First-principles data

Crystal & Symmetry & Case & Theory & Remark & Result & lab value \\
\hline
β′-AgCd & - & - & SevenNet-0 (machine-learned potential) & - & cell volume per atom 19.7 Å^3/atom & volume 18.46 Å³/atom (diffraction) \\
rock-salt GaN & - & (001)-oriented surface, 12.7 Å thin film & GGA-PBE & - & calculated band gap E_g 0.27 eV & bulk GaN (2H, P63mc): band gap 3.39 eV (300 K) \\
Pb3 Si3 Sn2 & P3m1, #156 & (11-20)-oriented surface, 4.4 Å thin film & GGA-PBE & - & mean nearest-neighbour (NN) spacing 2.638 Å; film thickness (nucleus to nucleus) 3.929 Å; separation of the closest pair of atoms 2.274 Å & - \\
B20 RhSn & - & (001)-oriented surface, 10.2 Å thin film & r²SCAN & doubtful: it includes the strain energy of another functional's geometry & surface energy per unit area 1.05 J m⁻² & - \\
monoclinic CoGe & C2/m, #12 & (100)-oriented surface, 17.0 Å thin film & PET-OMat-S (machine-learned potential) & - & surface energy per unit area 1.66 J m⁻² & - \\
Cr1 O4 Ti1 & Cmmm, #65 & (010)-oriented surface, 13.0 Å thin film & WC & doubtful: it includes the strain energy of another functional's geometry & surface energy per unit area 0.64 J m⁻² & - \\
As2 Ni1 & - & film with its surfaces parallel to the (001) planes, around 9 angstroms thick, outermost nickel swapped out for palladium & GGA-PBEsol & - & calculated band gap E_g 0.00 eV & - \\
cubic Laves phase LaNi2 & - & - & GGA-PBE & - & a-axis lattice constant 7.372 Å & a = 7.353 Å (diffraction) \\
K1 La1 O6 Ti2 & Pmm2, #25 & P substitutional on O (site 4 of 4), 1 out of 24 & GGA-PBEsol & - & total magnetization of the cell 1 Bohr magnetons; maximum atom-resolved spin moment 0.290 Bohr magnetons & - \\
Ag1 Au1 O8 Re2 & I-4, #82 & - & LAK & - & electron band mass 0.99 mₑ & - \\
GeSe & - & sheet & HSE06@PBE & - & electron affinity χ 3.19 eV & - \\
Ni3 Sn4 & C2/m, #12 & (001)-oriented surface, 14.9 Å thin film & LDA & - & surface energy per unit area 1.17 J m⁻² & - \\
Al4 As5 Ga1 & Imm2, #44 & (100)-oriented surface, 4.0 Å thin film & HSE06@PBE & - & ionisation energy 5.98 eV & - \\
Al1 Ga1 In1 P3 & P3m1, #156 & neutral missing P atom (next to 3 Al and 1 Ga), 24-atom simulation cell & GGA-PBEsol & - & avg. 1NN radial relaxation around the defect (+ outward, − inward) -0.138 Å; maximum displacement of a host atom from its unrelaxed position 0.510 Å & - \\
Ge1 Mg1 O6 Ti2 & R3, #146 & neutral missing Ge atom, 40-atom simulation cell & GGA-PBE & - & avg. 1NN radial relaxation around the defect (+ outward, − inward) 0.079 Å; maximum displacement of a host atom from its unrelaxed position 0.375 Å & - \\
CdO & F-43m & - & LDA & - & calculated band gap E_g 0.00 eV & CdO (Fm-3m): optical gap 2.3 eV (direct) \\